r²SCAN predicts that Pb2FePuO8 in Cmmm has a volume of 13.4 Å^3/atom.

r²SCAN gives Cs3CaTc2O8 in P-3m1, trigonal a volume of 20.0 Å^3/atom.

r²SCAN predicts that Zr3Co6Si5 in Pmmn has a volume of 13.2 Å^3/atom.

r2SCAN+rVV10 gives Th2H2TeS2 in R-3m, rhombohedral a volume of 21.7 Å^3/atom.

r2SCAN+rVV10 gives Ba3Zn2Sb4 in C2/m, monoclinic a volume of 31.8 Å^3/atom.

r2SCAN+U predicts that RbPu3F10 in C2/m, monoclinic has a volume of 16.0 Å^3/atom.

r²SCAN gives Y2ScNi2 in C2/m, monoclinic a volume of 21.1 Å^3/atom.

r²SCAN predicts that Ru4RhPt in C2/m, monoclinic has a volume of 13.8 Å^3/atom.

r²SCAN predicts that Y4Ag3Au in P4/mmm, tetragonal has a volume of 23.6 Å^3/atom.

r²SCAN gives BaMgIn2Al in I-4m2, tetragonal a volume of 27.9 Å^3/atom.

r²SCAN gives Mn2CoAl in P4mm, tetragonal a volume of 12.8 Å^3/atom.

r²SCAN predicts that BaScSi in P4/nmm has a volume of 29.3 Å^3/atom.

r²SCAN predicts that Fe4ZnAl in Cmcm has a volume of 12.3 Å^3/atom.

r²SCAN predicts that LaYAgAl in P4mm, tetragonal has a volume of 25.6 Å^3/atom.

r2SCAN+rVV10 gives BiCuSnSe3 in P2_1/m, monoclinic a volume of 25.2 Å^3/atom.

r²SCAN gives Hf2PdZn3 in P6/mmm, hexagonal a volume of 16.6 Å^3/atom.

r²SCAN gives KTlOs2O8 in C2/m, monoclinic a volume of 22.3 Å^3/atom.

r²SCAN predicts that γ-B has a volume of 7.0 Å^3/atom. Experiment gives B (R-3m) a volume of 7.84 Å³/atom (297 K, diffraction).

r²SCAN gives Ta6Mo3Fe in P2_1/m, monoclinic a volume of 16.5 Å^3/atom.

r²SCAN predicts that Mn5Al in C2/m, monoclinic has a volume of 14.4 Å^3/atom.

r²SCAN gives Sr2Ag3In4Ga in P-4m2, tetragonal a volume of 25.2 Å^3/atom.

r2SCAN+rVV10 gives Ba3ScBi3 in P21/c a volume of 42.3 Å^3/atom.

r2SCAN+U predicts that Li2NiRhO4 in P2/m has a volume of 9.0 Å^3/atom.

r2SCAN+rVV10 gives SrY2Se3 in P-3m1 a volume of 25.5 Å^3/atom.

r2SCAN+rVV10 gives Tl4Tb3TmS8 in R-3m, rhombohedral a volume of 25.6 Å^3/atom.

r²SCAN gives La3AuO6 in P2/m a volume of 15.5 Å^3/atom.

r²SCAN gives Ti2MnCu in P4/mmm, tetragonal a volume of 13.6 Å^3/atom.

r²SCAN gives La5NbN6 in C2/m, monoclinic a volume of 16.6 Å^3/atom.

r2SCAN+rVV10 gives Ba3Sn2As4 in P2_1/c, monoclinic a volume of 32.8 Å^3/atom. When it is measured, the volume is 32.65 Å³/atom (diffraction).

r²SCAN gives SrCu4Sn2 in I4/mcm a volume of 18.5 Å^3/atom.

r²SCAN gives ScZn4Al in C2/m, monoclinic a volume of 15.8 Å^3/atom.

r2SCAN+rVV10 gives Cs3I2F in Cmcm, orthorhombic a volume of 44.3 Å^3/atom.